formula, space group, case, functional, remark, result, experimental value
Cs2ZnF5, P4/mmm, -2% biaxial strain in the (001) plane, r2SCAN+SOC, -, ΔE vs. the undeformed cell 1.518 meV atom⁻¹; ⟨σ_∥⟩ (tension positive) -0.619 GPa, -
MgGeAs2 (magnesium germanium diarsenide), No. 33, -, r2SCAN+D3(BJ), -, cell volume per atom 24.3 Å3/atom, -
In1 Ni3 Sn2, No. 191, -, PET-OMat-S (machine-learned potential), -, cell volume per atom 17.5 Å3/atom, -
Co2ZrGe2, I4/mmm, -, HSE03, -, K_0 181 GPa, -
Al1 Mg1, No. 47, -, r2SCAN+D3(BJ), -, calculated band gap 0.00 eV, "Al1 Mg1 (phase not stated): band gap 0 eV (metallic, no gap)"
K1 Li1 Sb1 Tl1, No. 160, -, WC, -, formation energy from the elements -0.37 eV per atom, -
InAs (indium monoarsenide), No. 136, -, PET-OMAD-S (machine-learned potential), -, cell volume per atom 29.9 Å3/atom, InAs (F-43m): volume 27.79 Å³/atom (diffraction)
Cd3 Se1 Te3 Zn1, No. 160, -, SevenNet-0 (machine-learned potential), without LO-TO splitting, highest phonon wavenumber at q = 0 (without LO–TO splitting) 173 cm-1, -
TlNbO4, Pnc2, -, r2SCAN+D3(BJ)-ATM, -, cell volume per atom 12.8 Å3/atom, -
Ga4AlPAs4, R3m, -, DFT (PBEsol), -, lowest ω_opt(Γ) (< 0 if imaginary) 44.97 cm-1, -
Al2 In1 N3, No. 119, uniaxial strain ε = -1.5% along [110], DD-r2SCANH, -, calculated lowest direct bandgap 3.415 eV, -
Mo2 Nb1 Se8 W1, No. 25, -, GFN1-xTB (tight binding), without LO-TO splitting, highest phonon wavenumber at q = 0 (without LO–TO splitting) 297 cm-1, -